Simulation summary

1. Li3UO4 (lithium uranium oxide) (I4/mmm): r2SCAN shear modulus 69 GPa, Young's modulus 170 GPa
2. intermetallic ReNiOs (P2_1/m): r2SCAN shear modulus 160 GPa, Young's modulus 418 GPa
3. MgB2O4 (magnesium metaborate) (P-1): r2SCAN+rVV10 shear modulus 38.1 GPa, Young's modulus 98.2 GPa
4. Rh2CuBe3 (P-3m1): r2SCAN shear modulus 110 GPa, Young's modulus 279 GPa
5. YZnPO (R-3m): r2SCAN shear modulus 62 GPa, Young's modulus 156 GPa
6. KNi2AlO6 (Cm): r2SCAN+rVV10 shear modulus 39 GPa, Young's modulus 100 GPa
7. Cu3Sn (Pm-3m): r2SCAN shear modulus 46 GPa, Young's modulus 122 GPa; vs expt.: Cu3Sn (Cmcm): Young's modulus 108.3 GPa (polycrystal, static compression test); Cu3Sn (Pmmn): shear modulus 46.7 GPa (ultrasonic pulse-echo)
8. Li3LuY2As4 (lithium lutetium yttrium arsenide) (R-3m): r2SCAN shear modulus 55.7 GPa, Young's modulus 132 GPa
9. Ni3PtH (nickel platinum hydride) (Pm-3m): r2SCAN shear modulus 87 GPa, Young's modulus 231 GPa
10. NiPdTe (nickel palladium telluride) (Pnma): r2SCAN shear modulus 41 GPa, Young's modulus 111 GPa
11. Cs3AuPb2Ge2 (cesium gold lead germanide) (Pmmn): r2SCAN+rVV10 shear modulus 8 GPa, Young's modulus 21 GPa
12. MgNiRhIn (F-43m): r2SCAN shear modulus 38 GPa, Young's modulus 105 GPa